Computed values

r²SCAN+U gives Co$_{2}$BaSbF$_{8}$ (P$\bar{1}$, triclinic) a V/N of 15.5 Å^3/atom.

r2SCAN meta-GGA predicts that Ba2Pt2Sn (C2/c) has a V/N of 27.5 Å^3/atom.

r2SCAN meta-GGA predicts that Na2CaTiO4 (I-42m) has a V/N of 15.3 Å^3/atom.

r²SCAN+rVV10 gives Y$_{7}$NBr$_{12}$ (R$\bar{3}$, rhombohedral) a V/N of 27.4 Å^3/atom.

r2SCAN meta-GGA gives the lithium actinium neptunium oxide LiAcNpO$_{5}$ (C2/c, monoclinic) a V/N of 15.1 Å^3/atom.

r²SCAN+rVV10 gives Tl2BaGeBr6 (P21/c) a V/N of 34.1 Å^3/atom.

r2SCAN meta-GGA gives the calcium bismuth ruthenium oxide CaBi$_{2}$RuO$_{6}$ (C2, monoclinic) a V/N of 14.0 Å^3/atom.

r²SCAN+U predicts that the potassium nickel plutonium oxide K$_{2}$NiPuO$_{6}$ (I4/mmm, tetragonal) has a V/N of 12.9 Å^3/atom.

r²SCAN+U predicts that FePO$_{4}$ (C222$_{1}$, orthorhombic) has a V/N of 15.5 Å^3/atom. When FePO4 (P3121) is measured, the volume is 13.94 Å³/atom (diffraction).

r²SCAN+rVV10 predicts that C$_{4}$H$_{10}$N$_{16}$O$_{8}$ (P$\bar{1}$, triclinic) has a V/N of 9.2 Å^3/atom. As measured, it has a volume of 9.64 Å³/atom (173 K, diffraction).

r²SCAN+rVV10 predicts that the rubidium yttrium scandium telluride Rb$_{2}$YScTe$_{4}$ (P2/m, monoclinic) has a V/N of 35.2 Å^3/atom.

r²SCAN+U predicts that the potassium nickel oxide K$_{2}$NiO$_{2}$ (I4/mmm, tetragonal) has a V/N of 19.7 Å^3/atom. Measurements on it find a volume of 20.06 Å³/atom (diffraction).

r²SCAN+rVV10 predicts that the barium strontium bismuth fluoride Ba$_{2}$Sr$_{4}$Bi$_{3}$F$_{2}$ (I4/mmm, tetragonal) has a V/N of 32.9 Å^3/atom.

r2SCAN meta-GGA predicts that the lithium copper mercury fluoride Li$_{2}$CuHgF$_{8}$ (C2/m, monoclinic) has a V/N of 11.7 Å^3/atom.

r2SCAN meta-GGA gives the cesium thorium oxide Cs$_{2}$ThO$_{3}$ (C2/m, monoclinic) a V/N of 22.4 Å^3/atom.

r²SCAN+rVV10 predicts that the barium silver selenide Ba$_{4}$AgSe$_{3}$ (Pmmm, orthorhombic) has a V/N of 36.7 Å^3/atom.